Simulation summary

Sc2GaN3 (space group P-3m1, no. 164), under biaxial strain of +0.5% in the (0001) plane | PBEsol on HSE06 bands with spin–orbit coupling | electron mobility (directional average, 300 K) 350.6 cm² V⁻¹ s⁻¹ | directionally averaged electron mobility in the plane of the applied strain at T = 300 K 356.1 cm² V⁻¹ s⁻¹ | electron mobility perpendicular to the strained plane at 300 K 339.7 cm² V⁻¹ s⁻¹ | hole mobility μh at 300 K (averaged over directions) 190.8 cm² V⁻¹ s⁻¹ | average μh in the strain plane at 300 K 78.19 cm² V⁻¹ s⁻¹ | μp normal to the strained plane at 300 K 416.1 cm² V⁻¹ s⁻¹
stannite Ag2CdSnS4 | PBEsol on HSE06 bands with spin–orbit coupling | electron mobility (directional average, 300 K) 444.5 cm² V⁻¹ s⁻¹ | ab-plane electron mobility μe at T = 300 K 432.2 cm² V⁻¹ s⁻¹ | 300 K electron mobility along the crystallographic c-axis 469.0 cm² V⁻¹ s⁻¹ | hole mobility μh at 300 K (averaged over directions) 31.34 cm² V⁻¹ s⁻¹ | μh in the basal plane at 300 K 29.36 cm² V⁻¹ s⁻¹ | hole mobility along the c axis at 300 K 35.30 cm² V⁻¹ s⁻¹
Ga2AlBN4 (space group P-42m, no. 111), +2.25% [100]/[001] shear strain | PBEsol on HSE06 bands with spin–orbit coupling | electron mobility (directional average, 300 K) 775.0 cm² V⁻¹ s⁻¹ | hole mobility μh at 300 K (averaged over directions) 79.40 cm² V⁻¹ s⁻¹
WTe2 (tungsten telluride) (space group R3m, no. 160) | PBEsol on HSE06 bands with spin–orbit coupling | electron mobility (directional average, 300 K) 195.4 cm² V⁻¹ s⁻¹ | ab-plane electron mobility μe at T = 300 K 210.3 cm² V⁻¹ s⁻¹ | 300 K electron mobility along the crystallographic c-axis 165.4 cm² V⁻¹ s⁻¹ | hole mobility μh at 300 K (averaged over directions) 530.1 cm² V⁻¹ s⁻¹ | μh in the basal plane at 300 K 793.2 cm² V⁻¹ s⁻¹ | hole mobility along the c axis at 300 K 3.969 cm² V⁻¹ s⁻¹
Si3Ge2Sn (space group I-4m2, no. 119), under uniaxial strain of -1.2% in the [001] direction | PBEsol on HSE06 bands with spin–orbit coupling (remark: doubtful) | electron mobility (directional average, 300 K) 704.8 cm² V⁻¹ s⁻¹ | electron mobility parallel to the applied stress at 300 K 90.23 cm² V⁻¹ s⁻¹ | μn (⊥ stress, avg., 300 K) 1012 cm² V⁻¹ s⁻¹
ZnSiN2 (space group R3m) | PBEsol on HSE06 bands with spin–orbit coupling | electron mobility (directional average, 300 K) 800.5 cm² V⁻¹ s⁻¹ | ab-plane electron mobility μe at T = 300 K 940.0 cm² V⁻¹ s⁻¹ | 300 K electron mobility along the crystallographic c-axis 521.5 cm² V⁻¹ s⁻¹ | directionally averaged electron mobility in the plane of the applied strain at T = 300 K 730.8 cm² V⁻¹ s⁻¹ | electron mobility perpendicular to the strained plane at 300 K 940.0 cm² V⁻¹ s⁻¹ | hole mobility μh at 300 K (averaged over directions) 52.22 cm² V⁻¹ s⁻¹
ordered Cd0.5Zn0.5S (space group P3m1, no. 156), under biaxial strain of +1% in the (0001) plane | PBEsol on HSE06 bands with spin–orbit coupling | electron mobility (directional average, 300 K) 355.5 cm² V⁻¹ s⁻¹ | directionally averaged electron mobility in the plane of the applied strain at T = 300 K 343.6 cm² V⁻¹ s⁻¹ | electron mobility perpendicular to the strained plane at 300 K 379.4 cm² V⁻¹ s⁻¹ | hole mobility μh at 300 K (averaged over directions) 23.86 cm² V⁻¹ s⁻¹ | average μh in the strain plane at 300 K 26.64 cm² V⁻¹ s⁻¹ | μp normal to the strained plane at 300 K 18.30 cm² V⁻¹ s⁻¹
CaMg2Se3 (space group P-3m1, no. 164) | PBEsol on HSE06 bands with spin–orbit coupling | electron mobility (directional average, 300 K) 82.14 cm² V⁻¹ s⁻¹ | ab-plane electron mobility μe at T = 300 K 77.40 cm² V⁻¹ s⁻¹ | 300 K electron mobility along the crystallographic c-axis 91.63 cm² V⁻¹ s⁻¹ | hole mobility μh at 300 K (averaged over directions) 33.69 cm² V⁻¹ s⁻¹ | μh in the basal plane at 300 K 23.57 cm² V⁻¹ s⁻¹ | hole mobility along the c axis at 300 K 53.92 cm² V⁻¹ s⁻¹
MgMoN2 (space group P63/mmc), -4.5% biaxial strain in the (10-10) plane | PBEsol on HSE06 bands with spin–orbit coupling | electron mobility (directional average, 300 K) 258.0 cm² V⁻¹ s⁻¹ | directionally averaged electron mobility in the plane of the applied strain at T = 300 K 220.1 cm² V⁻¹ s⁻¹ | electron mobility perpendicular to the strained plane at 300 K 333.8 cm² V⁻¹ s⁻¹ | hole mobility μh at 300 K (averaged over directions) 1037 cm² V⁻¹ s⁻¹ | average μh in the strain plane at 300 K 729.1 cm² V⁻¹ s⁻¹ | μp normal to the strained plane at 300 K 1653 cm² V⁻¹ s⁻¹
ordered Mg0.5Zn0.5O (space group P3m1, no. 156), under biaxial strain of -2% in the (0001) plane | PBEsol on HSE06 bands with spin–orbit coupling | electron mobility (directional average, 300 K) 189.7 cm² V⁻¹ s⁻¹ | directionally averaged electron mobility in the plane of the applied strain at T = 300 K 206.2 cm² V⁻¹ s⁻¹ | electron mobility perpendicular to the strained plane at 300 K 156.7 cm² V⁻¹ s⁻¹
ordered Ga0.5Al0.5N (space group P4/mmm, no. 123), P = 3 GPa | PBEsol on HSE06 bands with spin–orbit coupling | electron mobility (directional average, 300 K) 1059 cm² V⁻¹ s⁻¹ | ab-plane electron mobility μe at T = 300 K 969.0 cm² V⁻¹ s⁻¹ | 300 K electron mobility along the crystallographic c-axis 1240 cm² V⁻¹ s⁻¹; vs measured: Ga0.5Al0.5N (alloy, P63mc): electron mobility 33.6 cm²/(V s) (film, doped, 1.4e+18 carriers per cm³, 295 K, Hall mobility, van der Pauw Hall effect), electron mobility 74 cm²/(V s) (film, 4.4e+18 carriers per cm³, n-type, Si-In co-doped)
Ge2Si (space group I41/amd) | PBEsol on HSE06 bands with spin–orbit coupling | electron mobility (directional average, 300 K) 944.1 cm² V⁻¹ s⁻¹ | ab-plane electron mobility μe at T = 300 K 1074 cm² V⁻¹ s⁻¹ | 300 K electron mobility along the crystallographic c-axis 685.2 cm² V⁻¹ s⁻¹ | hole mobility μh at 300 K (averaged over directions) 1915 cm² V⁻¹ s⁻¹ | μh in the basal plane at 300 K 1955 cm² V⁻¹ s⁻¹ | hole mobility along the c axis at 300 K 1836 cm² V⁻¹ s⁻¹
half-Heusler lithium zinc phosphide, under biaxial strain of -3% in the (111) plane | PBEsol on HSE06 bands with spin–orbit coupling | electron mobility (directional average, 300 K) 274.2 cm² V⁻¹ s⁻¹ | directionally averaged electron mobility in the plane of the applied strain at T = 300 K 275.7 cm² V⁻¹ s⁻¹ | electron mobility perpendicular to the strained plane at 300 K 271.2 cm² V⁻¹ s⁻¹ | hole mobility μh at 300 K (averaged over directions) 199.7 cm² V⁻¹ s⁻¹ | average μh in the strain plane at 300 K 256.5 cm² V⁻¹ s⁻¹ | μp normal to the strained plane at 300 K 86.15 cm² V⁻¹ s⁻¹; vs measured: LiZnP (F-43m): electron mobility 25 cm²/(V s) (1e+16 carriers per cm³, 295 K, Hall mobility, Hall effect); unstrained LiZnP (F-43m): hole mobility 25 cm²/(V s)
zincblende cadmium telluride, +0.75% [110]/[001] shear strain | PBEsol on HSE06 bands with spin–orbit coupling | electron mobility (directional average, 300 K) 1215 cm² V⁻¹ s⁻¹ | hole mobility μh at 300 K (averaged over directions) 92.07 cm² V⁻¹ s⁻¹; vs measured: unstrained CdTe (F-43m): hole mobility 100 cm²/(V s) (295 K); unstrained CdTe (zincblende, F-43m): electron mobility 1050 cm²/(V s) (300 K, high purity)
YScN2 (space group Pmmn) | PBEsol on HSE06 bands with spin–orbit coupling | electron mobility (directional average, 300 K) 538.5 cm² V⁻¹ s⁻¹ | directionally averaged electron mobility in the plane of the applied strain at T = 300 K 532.7 cm² V⁻¹ s⁻¹ | electron mobility perpendicular to the strained plane at 300 K 550.1 cm² V⁻¹ s⁻¹ | hole mobility μh at 300 K (averaged over directions) 215.8 cm² V⁻¹ s⁻¹ | average μh in the strain plane at 300 K 217.9 cm² V⁻¹ s⁻¹ | μp normal to the strained plane at 300 K 211.5 cm² V⁻¹ s⁻¹
Sc2S2Se (space group Immm), +1% uniaxial strain along [001] | PBEsol on HSE06 bands with spin–orbit coupling | electron mobility (directional average, 300 K) 77.95 cm² V⁻¹ s⁻¹ | electron mobility parallel to the applied stress at 300 K 61.15 cm² V⁻¹ s⁻¹ | μn (⊥ stress, avg., 300 K) 86.36 cm² V⁻¹ s⁻¹ | hole mobility μh at 300 K (averaged over directions) 124.1 cm² V⁻¹ s⁻¹ | hole mobility along the stress direction at 300 K 88.43 cm² V⁻¹ s⁻¹ | average hole mobility perpendicular to the stress at 300 K 141.9 cm² V⁻¹ s⁻¹
InAl2N3 (space group P-3m1), +1.6% uniaxial strain along [11-20] | PBEsol on HSE06 bands with spin–orbit coupling | electron mobility (directional average, 300 K) 454.4 cm² V⁻¹ s⁻¹ | electron mobility parallel to the applied stress at 300 K 485.9 cm² V⁻¹ s⁻¹ | μn (⊥ stress, avg., 300 K) 438.6 cm² V⁻¹ s⁻¹ | hole mobility μh at 300 K (averaged over directions) 66.73 cm² V⁻¹ s⁻¹ | hole mobility along the stress direction at 300 K 19.69 cm² V⁻¹ s⁻¹ | average hole mobility perpendicular to the stress at 300 K 90.25 cm² V⁻¹ s⁻¹
KIrSe2 (space group R3m) | PBEsol on HSE06 bands with spin–orbit coupling | electron mobility (directional average, 300 K) 188.0 cm² V⁻¹ s⁻¹ | ab-plane electron mobility μe at T = 300 K 233.8 cm² V⁻¹ s⁻¹ | 300 K electron mobility along the crystallographic c-axis 96.42 cm² V⁻¹ s⁻¹ | hole mobility μh at 300 K (averaged over directions) 19.20 cm² V⁻¹ s⁻¹ | μh in the basal plane at 300 K 24.57 cm² V⁻¹ s⁻¹ | hole mobility along the c axis at 300 K 8.449 cm² V⁻¹ s⁻¹
wurtzite silicon carbide, under uniaxial strain of -1.2% in the [1-100] direction | PBEsol on HSE06 bands with spin–orbit coupling | electron mobility (directional average, 300 K) 1732 cm² V⁻¹ s⁻¹ | electron mobility parallel to the applied stress at 300 K 1448 cm² V⁻¹ s⁻¹ | μn (⊥ stress, avg., 300 K) 1875 cm² V⁻¹ s⁻¹ | hole mobility μh at 300 K (averaged over directions) 302.6 cm² V⁻¹ s⁻¹ | hole mobility along the stress direction at 300 K 580.5 cm² V⁻¹ s⁻¹ | average hole mobility perpendicular to the stress at 300 K 163.6 cm² V⁻¹ s⁻¹; vs measured: SiC (4H, P63mc): hole mobility 115 cm²/(V s) (298 K, undoped); unstrained SiC (α, 6H, P63mc): electron mobility 400 cm²/(V s) (298 K)
wurtzite boron nitride, under uniaxial strain of -2.4% in the [1-100] direction | PBEsol on HSE06 bands with spin–orbit coupling | electron mobility (directional average, 300 K) 2802 cm² V⁻¹ s⁻¹ | electron mobility parallel to the applied stress at 300 K 2932 cm² V⁻¹ s⁻¹ | μn (⊥ stress, avg., 300 K) 2738 cm² V⁻¹ s⁻¹ | hole mobility μh at 300 K (averaged over directions) 928.0 cm² V⁻¹ s⁻¹ | hole mobility along the stress direction at 300 K 1631 cm² V⁻¹ s⁻¹ | average hole mobility perpendicular to the stress at 300 K 576.2 cm² V⁻¹ s⁻¹; vs measured: BN (cubic, F-43m): hole mobility 500 cm²/(V s) (5e+18 carriers per cm³, Hall mobility, p-type); BN (zincblende, F-43m): electron mobility 200 cm²/(V s) (n-type, highest achieved, donor density 6e16 cm-3)
NaGaPH (space group P3m1, no. 156) | PBEsol on HSE06 bands with spin–orbit coupling | electron mobility (directional average, 300 K) 141.9 cm² V⁻¹ s⁻¹ | ab-plane electron mobility μe at T = 300 K 170.2 cm² V⁻¹ s⁻¹ | 300 K electron mobility along the crystallographic c-axis 85.44 cm² V⁻¹ s⁻¹ | hole mobility μh at 300 K (averaged over directions) 40.74 cm² V⁻¹ s⁻¹ | μh in the basal plane at 300 K 60.63 cm² V⁻¹ s⁻¹
InGaN2 (space group P-4m2), at 15 GPa | PBEsol on HSE06 bands with spin–orbit coupling | electron mobility (directional average, 300 K) 2037 cm² V⁻¹ s⁻¹ | ab-plane electron mobility μe at T = 300 K 2071 cm² V⁻¹ s⁻¹ | 300 K electron mobility along the crystallographic c-axis 1967 cm² V⁻¹ s⁻¹ | hole mobility μh at 300 K (averaged over directions) 128.1 cm² V⁻¹ s⁻¹ | μh in the basal plane at 300 K 132.8 cm² V⁻¹ s⁻¹ | hole mobility along the c axis at 300 K 118.7 cm² V⁻¹ s⁻¹
wurtzite InP (space group P63mc) | PBEsol on HSE06 bands with spin–orbit coupling | electron mobility (directional average, 300 K) 3437 cm² V⁻¹ s⁻¹ | ab-plane electron mobility μe at T = 300 K 3216 cm² V⁻¹ s⁻¹ | 300 K electron mobility along the crystallographic c-axis 3879 cm² V⁻¹ s⁻¹ | directionally averaged electron mobility in the plane of the applied strain at T = 300 K 3547 cm² V⁻¹ s⁻¹ | electron mobility perpendicular to the strained plane at 300 K 3216 cm² V⁻¹ s⁻¹ | hole mobility μh at 300 K (averaged over directions) 135.6 cm² V⁻¹ s⁻¹; vs measured: InP (F-43m): electron mobility 5400 cm²/(V s) (300 K, handbook's upper value for pure samples), hole mobility 200 cm²/(V s) (300 K, handbook's upper value for pure samples); InP (phase not stated): electron mobility 4600 cm²/(V s) (single crystal, 298 K, typical bulk value); InP (sphalerite, F-43m): electron mobility 4600 cm²/(V s) (298 K)
wurtzite ZnO (space group P63mc), -0.8% biaxial strain in the (10-10) plane | PBEsol on HSE06 bands with spin–orbit coupling | electron mobility (directional average, 300 K) 338.9 cm² V⁻¹ s⁻¹ | directionally averaged electron mobility in the plane of the applied strain at T = 300 K 322.5 cm² V⁻¹ s⁻¹ | electron mobility perpendicular to the strained plane at 300 K 371.8 cm² V⁻¹ s⁻¹; vs measured: ZnO (wurtzite, P63mc): electron mobility 205 cm²/(V s) (single crystal, 298 K, Hall mobility, n-type, grown by chemical vapour transport)
BeS (space group P-3m1) | PBEsol on HSE06 bands with spin–orbit coupling | electron mobility (directional average, 300 K) 111.9 cm² V⁻¹ s⁻¹ | ab-plane electron mobility μe at T = 300 K 158.9 cm² V⁻¹ s⁻¹ | hole mobility μh at 300 K (averaged over directions) 43.67 cm² V⁻¹ s⁻¹ | μh in the basal plane at 300 K 14.25 cm² V⁻¹ s⁻¹ | hole mobility along the c axis at 300 K 102.5 cm² V⁻¹ s⁻¹
TiSi3C4 (space group P3m1, no. 156) | PBEsol on HSE06 bands with spin–orbit coupling (remark: doubtful) | electron mobility (directional average, 300 K) 131.2 cm² V⁻¹ s⁻¹ | ab-plane electron mobility μe at T = 300 K 196.6 cm² V⁻¹ s⁻¹ | 300 K electron mobility along the crystallographic c-axis 0.509 cm² V⁻¹ s⁻¹ | electron mobility parallel to the applied stress at 300 K 196.6 cm² V⁻¹ s⁻¹ | μn (⊥ stress, avg., 300 K) 98.56 cm² V⁻¹ s⁻¹
wurtzite beryllium telluride (space group P63mc, no. 186), under biaxial strain of +2.4% in the (0001) plane | PBEsol on HSE06 bands with spin–orbit coupling (remark: doubtful) | electron mobility (directional average, 300 K) 193.8 cm² V⁻¹ s⁻¹ | directionally averaged electron mobility in the plane of the applied strain at T = 300 K 252.2 cm² V⁻¹ s⁻¹ | electron mobility perpendicular to the strained plane at 300 K 77.00 cm² V⁻¹ s⁻¹ | hole mobility μh at 300 K (averaged over directions) 332.5 cm² V⁻¹ s⁻¹ | average μh in the strain plane at 300 K 325.1 cm² V⁻¹ s⁻¹ | μp normal to the strained plane at 300 K 347.2 cm² V⁻¹ s⁻¹; vs measured: unstrained BeTe (zincblende, F-43m): hole mobility 20 cm²/(V s) (298 K)
ordered Cd0.5Zn0.5Se (space group P-4m2, no. 115), under biaxial strain of +2% in the (001) plane | PBEsol on HSE06 bands with spin–orbit coupling (remark: doubtful) | electron mobility (directional average, 300 K) 705.2 cm² V⁻¹ s⁻¹ | directionally averaged electron mobility in the plane of the applied strain at T = 300 K 709.3 cm² V⁻¹ s⁻¹ | electron mobility perpendicular to the strained plane at 300 K 696.9 cm² V⁻¹ s⁻¹ | hole mobility μh at 300 K (averaged over directions) 42.62 cm² V⁻¹ s⁻¹ | average μh in the strain plane at 300 K 42.55 cm² V⁻¹ s⁻¹ | μp normal to the strained plane at 300 K 42.75 cm² V⁻¹ s⁻¹
ordered LiBaP0.5As0.5 (space group P-6m2, no. 187) | PBEsol on HSE06 bands with spin–orbit coupling | electron mobility (directional average, 300 K) 61.78 cm² V⁻¹ s⁻¹ | ab-plane electron mobility μe at T = 300 K 55.20 cm² V⁻¹ s⁻¹ | 300 K electron mobility along the crystallographic c-axis 74.95 cm² V⁻¹ s⁻¹ | hole mobility μh at 300 K (averaged over directions) 56.91 cm² V⁻¹ s⁻¹ | μh in the basal plane at 300 K 61.30 cm² V⁻¹ s⁻¹ | hole mobility along the c axis at 300 K 48.13 cm² V⁻¹ s⁻¹
MgZn2O3 (space group I4/mmm, no. 139), under biaxial strain of +0.75% in the (001) plane | PBEsol on HSE06 bands with spin–orbit coupling | electron mobility (directional average, 300 K) 302.0 cm² V⁻¹ s⁻¹ | directionally averaged electron mobility in the plane of the applied strain at T = 300 K 300.8 cm² V⁻¹ s⁻¹ | electron mobility perpendicular to the strained plane at 300 K 304.3 cm² V⁻¹ s⁻¹
ordered Ge0.25Si0.75 (space group Pmmn, no. 59), under biaxial strain of -1.5% in the (001) plane | PBEsol on HSE06 bands with spin–orbit coupling (remark: doubtful) | electron mobility (directional average, 300 K) 736.7 cm² V⁻¹ s⁻¹ | directionally averaged electron mobility in the plane of the applied strain at T = 300 K 611.7 cm² V⁻¹ s⁻¹ | electron mobility perpendicular to the strained plane at 300 K 986.7 cm² V⁻¹ s⁻¹ | hole mobility μh at 300 K (averaged over directions) 2715 cm² V⁻¹ s⁻¹ | average μh in the strain plane at 300 K 2789 cm² V⁻¹ s⁻¹ | μp normal to the strained plane at 300 K 2565 cm² V⁻¹ s⁻¹
Na2Te (sodium telluride) (space group P4/nmm, no. 129) | PBEsol on HSE06 bands with spin–orbit coupling | electron mobility (directional average, 300 K) 110.8 cm² V⁻¹ s⁻¹ | ab-plane electron mobility μe at T = 300 K 105.5 cm² V⁻¹ s⁻¹ | 300 K electron mobility along the crystallographic c-axis 121.5 cm² V⁻¹ s⁻¹